Compound, Space group, System, Theory, Atomic volume [Å^3/atom], observed
ordered Cd0.5Zn0.5Ga2O4, No. 160, -, DFT-r2SCAN, 11, -
CoMoNbTi, No. 216, -, BEEF-vdW, 15, -
SnSi2Ge3, No. 119, -2% uniaxial strain along [001], GFN1-xTB (tight binding), 24, -
PtGdLiGe2, No. 119, -, DFT-PBEsol, 18, -
MgHfPd2, Cmmm, -, SevenNet-l3i5 (machine-learned potential), 18, -
Cu5Ag, No. 123, -, PET-MAD-S 1.6 (machine-learned potential), 12, -
Al2Ba3, No. 164, -, PET-OMAD-S (machine-learned potential), 40, -
Y2In2AlN5, R-3m, -, PET-OMAD-S (machine-learned potential), 12, -
Ti3As4, No. 220, -, DFT-HSE06, 17, -
ordered SrMgSi0.5Ge0.5, No. 99, -2.25% uniaxial strain along [110], DFT-HSE06, 26, -
Ge7C, No. 38, -1.6% biaxial strain in the (001) plane, HSE12, 19, -
Sr2Se3, No. 109, -, DFT-HSE06, 28, -
Ga2InN2As, No. 44, -1.5% biaxial strain in the (001) plane, DFT-PBEsol, 16, -
ordered InP0.5Sb0.5, No. 160, -, r²SCAN+SOC, 30, -
Ni2Cr, No. 63, -, DFT-r2SCAN, 11, -
silver tetraiodomercurate(II) (Ag2HgI4), No. 111, -, GFN1-xTB (tight binding), 38, volume 36.41 Å³/atom (diffraction)
InPt2Te3, P-3m1, -, mBEEF, 23, -
Ni5Sc, No. 216, +0.8% biaxial strain in the (111) plane, DFT-r2SCAN, 12, unstrained Ni5Sc (P6/mmm): volume 12.34 Å³/atom (diffraction)
Pb3PtSr, No. 107, at 5 GPa, DFT (LDA), 26, -
ω-niobium metal, No. 191, -, MS-PBEl, 18, Nb (Im-3m): volume 18.56 Å³/atom (diffraction)
BaAl2Se2Te2, Cccm, -2% uniaxial strain along [100], DFT-PBEsol, 31, -
ordered Zr4Zn0.5Cd0.5Ga, No. 89, -, HSEsol, 20, -
GdSiO, No. 12, -1% uniaxial strain along [11-20], DFT-r2SCAN, 18, -
Bi2Sn3P6, R3m, -, DFT-PBEsol, 22, -
GaAl2P2As, I-4m2, -, DFT-PBEsol, 21, -
Ge3Pb5, No. 215, -, DFT (LDA), 33, -
zinc indium selenide (ZnIn2Se4), No. 160, -, r²SCAN+D4, 26, ZnIn2Se4 (I-4): volume 26.60 Å³/atom (diffraction)
3R-WS2, R3m, -1.6% uniaxial strain along [1-100], r²SCAN+D3(BJ), 18, unstrained WS2 (R3m): volume 17.74 Å³/atom (diffraction)
dihafnium silicide (Hf2Si), No. 140, -, mBEEF, 18, -
potassium monoxide (K2O), No. 62, -, DFT-PBEsol, 20, K2O (Fm-3m): volume 22.22 Å³/atom (diffraction)
KFrBr2, No. 166, -, DFT-HSE06, 44, -
Mg3Pd3Zn2, Immm, -, r²SCAN+rVV10, 15, -